Task: estimate the r²SCAN result for silver mercuric iodide in P-42m.
Answer: a-axis lattice constant 6.499 Å and unit-cell parameter c 6.371 Å
When it is measured, a = 6.34, c = 6.34 Å (diffraction).

Q: What does r²SCAN give for TiTa in P4/mmm?
A: The mean atomic volume is 17.6 Å3/atom.

Q: What does N12 give for Pd2CdIn5 in Amm2 (remark: doubtful: it relaxed to a cell whose proportions differ from the given one's by over 8%)?
A: The enthalpy of formation is -0.30 eV/atom.

Task: estimate the r²SCAN result for the (001) surface of PdIn in P213 (5.2 Å film).
Answer: mean NN distance 2.664 Å, geometric slab thickness excluding atomic radii 3.485 Å and minimum distance between any two atoms 2.620 Å

Task: estimate the r²SCAN result for a neutral Ti vacancy (site 1 of 3) in Ti5Mn4Co in P4/mmm (40-atom cell, from the pure elements) (remark: doubtful).
Answer: defect formation energy 2.75 eV

Q: What does PBEsol give for a neutral Al vacancy (site 1 of 2) in ScInAlN3 in P3m1 (36-atom cell, from the pure elements)?
A: The defect formation energy is 8.57 eV.

Q: What does HSE06 give for TaMo2 in P-3m1?
A: The DOS near EF (about ±0.4 eV) is 0.441 states/eV per atom.

Q: What does HSE12+SOC give for a (1 1 0)-oriented ZrPtPdIn surface in F-43m (9.3 Å thin film) (remark: doubtful: it includes the strain energy of another functional's geometry)?
A: The surface formation energy is 1.47 J m⁻².